DFT results

At the HSE level, Mg$_4$P$_2$BrCl (I-4) shows a calculated smallest direct gap of 2.896 eV.
At the GGA-PBEsol level, Nb$_3$CrAl$_2$Ge$_2$ (P3m1) (remark: not the ground state) shows an energy of formation of -0.1 eV/atom.
At the DFT-LDA level, CsUF$_6$ (caesium hexafluorouranate(V)) (R-3) shows a net moment of 0.1 μB/atom.
According to HSE, α-Sr2VO4 (I4/mmm) (-1.5% biaxial strain in the (100) plane) has a net moment of 0.1 μB/atom.
According to GGA-PBEsol, BaEu$_2$Cu$_6$Al$_3$ (C2/m) has a net moment of 1.2 μB/atom.
At the PET-OMat-S (machine-learned potential) level, Ta$_2$W$_2$Ir (I4/mmm) shows a shear modulus (Hill average) of 74.25 GPa, a Young's modulus (Hill average) of 203.3 GPa, an elastic constant C11 of 325.7 GPa, an elastic constant C12 of 250.9 GPa, an elastic constant C13 of 205.1 GPa and an elastic constant C33 of 356.8 GPa.
According to r2SCAN+D3(BJ), C2H6N10O2 (P-1) (remark: without LO-TO splitting) has a top optical phonon of 3007 cm-1.
According to HSE, NbMoSe4 (Cmm2) has a calculated band gap of 0.0 eV.
According to PET-OMAD-S+D3(BJ) (machine-learned potential), Cd$_3$Zn$_5$Te$_8$ (R3m) (under 3 GPa) has a volume of 28 Å³/atom.
According to PET-OMat-S (machine-learned potential), Ga$_3$Al$_3$N$_4$P$_2$ (P3m1) (remark: without LO-TO splitting) has a top optical phonon of 699 cm-1.
At the GGA-PBEsol level, GaSiSbN$_4$ (R3) shows a mean electron mass of 0.33 m_e.
According to GGA-PBEsol, VIrSi (P-62m) has a density of states within about 0.2 eV of the Fermi level of 0.952 states/eV per atom, a spin polarisation near the Fermi level of 31.32 % and a largest spin moment on one atom of 0.921 μB.
At the MACE-MPA-0 (machine-learned potential) level, Ba$_2$PtPdSi$_4$ (Amm2) (remark: without LO-TO splitting) shows a top optical phonon of 289 cm-1.
At the HSE level, Ti$_6$PdSn (P-3) (remark: doubtful: it includes the strain energy of another functional's geometry) shows an energy relative to the Pm-3 order of -16.88 meV/atom.
At the r²SCAN level, SrAg2SnS3Se (P1) shows a lattice constant a of 6.345 Å, a lattice constant b of 6.384 Å, a lattice constant c of 6.395 Å, a density of 4.991 g/cm³ and a mean distance to the nearest neighbour of 2.538 Å.
According to PET-OMAD-S (machine-learned potential), ScPt$_5$Pb$_2$ (I4/mmm) has an energy of formation of -0.5 eV/atom.
According to DFT-LDA, Si$_3$C$_2$Sn (P3m1) (remark: doubtful: it includes the strain energy of another functional's geometry) has an energy of formation of 0.5 eV/atom.
At the r²SCAN level, cubic perovskite BaNbO$_3$ (Pm-3m) ((110) biaxial strain, ε = -1%) shows a volume of 14 Å³/atom. In experiments on unstrained BaNbO3 (Pm-3m), the volume is 13.18 Å³/atom (diffraction).
At the SevenNet-l3i5 (machine-learned potential) level, FePt$_6$Hg (P4/mmm) shows a volume of 16 Å³/atom.
At the PBEsol+DMFT level, Mn$_3$AlB$_4$ (Pmmm) ((001) biaxial strain, ε = +1%) shows a largest lasting moment of a d shell in the paramagnet of 1.370 μB and a largest instantaneous moment of a d shell of 2.223 μB.
At the HSE06+D3 level, FeNb$_2$S$_6$ (Cm) (uniaxially strained by -1.6% along [010]) shows a lattice constant a of 5.563 Å, a lattice constant b of 9.425 Å, a lattice constant c of 6.426 Å, a density of 4.460 g/cm³, a mean distance to the nearest neighbour of 2.319 Å and a shortest distance from Fe to its first shell of neighbours of 2.290 Å.
According to HSE, Lu6O3N2 (C2/m) (+1.5% biaxial strain in the (100) plane, other dimensions held) has a calculated band gap of 0.0 eV.
According to PBEsol+D3, CsKZn$_2$P$_2$ (P-3m1) has a calculated smallest direct gap of 0.799 eV.
According to DFT-LDA, TaNb3Ni8Cu4 (Fmm2) has a calculated band gap of 0.0 eV.
According to DFT-LDA, PuPt (Cmcm) has a net moment of 2.6 μB/atom. As measured, it has a saturation moment per atom of 0.1 μB (CrB type, approximate, magnetization).
At the GGA-PBEsol level, W$_3$MoO$_{12}$ (I4mm) ((110) in-plane biaxial strain of +2%, no out-of-plane cell relaxation) (remark: doubtful) shows a hole mass (harmonic mean over directions) of 1.671 m_e.
According to HLE17, K$_2$CP$_2$ (C2/m) has a mean electron mass of 1.51 m_e.
At the PET-OMat-S (machine-learned potential) level, rhombohedral InGaAl3Sb5 (No. 160) (+3% isotropic strain within the (0001) plane) shows an energy relative to the unstrained cell of 16.20 meV/atom and a mean in-plane stress, positive in tension of 2.637 GPa.
At the PET-MAD-S 1.6 (machine-learned potential) level, Ta3Ag (Pm-3n) shows a shear modulus (Hill average) of 50.30 GPa, a Young's modulus (Hill average) of 137.6 GPa, an elastic constant C11 of 302.6 GPa, an elastic constant C12 of 109.9 GPa, an elastic constant C44 of 31.53 GPa and a Poisson's ratio (Hill average) of 0.368.
At the rev-vdW-DF2 level, AsSe (arsenic monoselenide) (Cmc2$_1$) (under 4.5 GPa) shows a density of states within about 0.4 eV of the Fermi level of 0.384 states/eV per atom.
According to HSE06+D3, PtS$_2$ (platinum disulphide) (R-3m) (under 6 GPa) has a lattice constant a of 3.456 Å, a lattice constant c of 16.86 Å, a density of 7.406 g/cm³, a mean distance to the nearest neighbour of 2.347 Å, a shortest distance from Pt to its first shell of neighbours of 2.347 Å and a longest distance from Pt to its first shell of neighbours of 2.347 Å. In experiments on PtS2 (hexagonal, P-3m1) at ambient pressure, the density is 7.85 g/cm³ (298 K).
At the r²SCAN level, LaInSe$_2$ (Pm) shows an energy of formation of -1.6 eV/atom.